DD-r2SCANH gives Al2GaIn3N6 in P3m1 (biaxial ε∥ = -2.4%, (0001) plane) a calculated band gap Eg of 1.82 eV.
HSEsol+SOC predicts that NiPtGeSi in Pmn21 has a calculated band gap Eg of 0.00 eV.
DFT-r2SCAN predicts that zinc-blende GaSb in F-43m (-1% biaxial strain in the (001) plane) has a calculated band gap Eg of 0.46 eV. In the lab, unstrained GaSb (ZnS type, F-43m) shows a band gap of 0.7 eV (298 K).
DFT-r2SCAN predicts that HfMnF6 in R-3 has a calculated band gap Eg of 3.98 eV.
sX-LDA predicts that Mg2Cd2S3Se in Pmm2 (P = 3 GPa) has a calculated band gap Eg of 2.50 eV.
r2SCAN+D3(BJ)-ATM predicts that InCaO2I in C2/m has a calculated band gap Eg of 2.41 eV.
DFT-HSE06 predicts that ScIn4GaN6 in C2/m has a calculated band gap Eg of 1.58 eV.
DFT-HSE06 gives Cu3CoTi4 in P4mm a calculated band gap Eg of 0.00 eV.
DFT-r2SCAN gives Sr3PBr3 in Pm-3m a calculated band gap Eg of 1.86 eV.
AM05 gives AlZnTi2 in P4/mmm a calculated band gap Eg of 0.00 eV.
DFT-HSE06 predicts that Tl3VO4 (thallium(I) orthovanadate) in Imm2 (uniaxial strain ∥ [100]: -0.75%) has a calculated band gap Eg of 3.39 eV.
DFT-HSE06 gives α-tungsten trioxide in P4/nmm a calculated band gap Eg of 1.76 eV. Measurements on WO3 (phase not stated) find a band gap of 2.7 eV (indirect, approximate).
SCAN+rVV10 gives SnMg4GeO8 in P3m1 a calculated band gap Eg of 3.26 eV.
DD-RSH-CAM gives AuMgKSe2 in P2/c a calculated band gap Eg of 3.73 eV.
HSEsol predicts that Al5N2As3 in R3m (on the lattice of Al5N2P3) has a calculated band gap Eg of 0.00 eV.
HSE12s predicts that In3Ga2N4As in R3m has a calculated band gap Eg of 0.00 eV.
HSE06+D3(BJ) gives LaH2I in R-3m (+3% shear strain between [11-20] and [1-100]) a calculated band gap Eg of 3.02 eV.
DFT-HSE06 predicts that GaHg2CuS4 in I-4 has a calculated band gap Eg of 1.02 eV.
TASK predicts that Al3Ga3P4As2 in Pmm2 has a calculated band gap Eg of 2.25 eV.
r2SCAN0 gives BeLiSb in P63mc a calculated band gap Eg of 2.14 eV.
HSE06+D3(BJ) gives cinnabar (mercury sulfide) in P3221 (biaxial ε∥ = -1.6%, (11-20) plane) a calculated band gap Eg of 2.01 eV. Measurements on unstrained HgS (P3121) find a band gap of 2.1 eV (red form).
M08-SO gives YSF in Pnma (-3% biaxial strain in the (001) plane) a calculated band gap Eg of 6.20 eV.
mBEEF predicts that Pt2HfS5Se in P3m1 has a calculated band gap Eg of 0.26 eV.
r2SCAN+SOC gives Al2RbCsS4 in C2 a calculated band gap Eg of 3.95 eV.
DFT (LDA) gives 3R-silver aluminate (biaxial ε∥ = +0.5%, (0001) plane) a calculated band gap Eg of 1.67 eV. In the lab, unstrained AgAlO2 (R-3m) shows an optical gap of 3.6 eV (powder, diffuse reflectance).
DFT-HSE06 predicts that arsenopyrite-type RuSbTe has a calculated band gap Eg of 1.53 eV. Measurements on it find a band gap of 0.5 eV.
DFT-HSE06 gives InTaMg2 in P4/mmm a calculated band gap Eg of 0.00 eV.
DFT-HSE06 predicts that HgAg2GeSSe3 in Cm has a calculated band gap Eg of 0.69 eV.
DFT-r2SCAN gives PbKCsF6 in P3m1 (biaxial ε∥ = -2%, (0001) plane) a calculated band gap Eg of 4.40 eV.
DFT-PBEsol gives BiErBa2O6 in Fm-3m (at the lattice parameters of Ba2ErSbO6) a calculated band gap Eg of 0.00 eV.
DFT-PBEsol gives rutile MgF2 in P42/mnm (+3% shear strain between [001] and [110]) a calculated band gap Eg of 6.91 eV. When unstrained MgF2 (P42/mnm) is measured, the band gap is 12.2 eV.
DFT-HSE06 predicts that In5N2PAs2 in Imm2 has a calculated band gap Eg of 0.00 eV.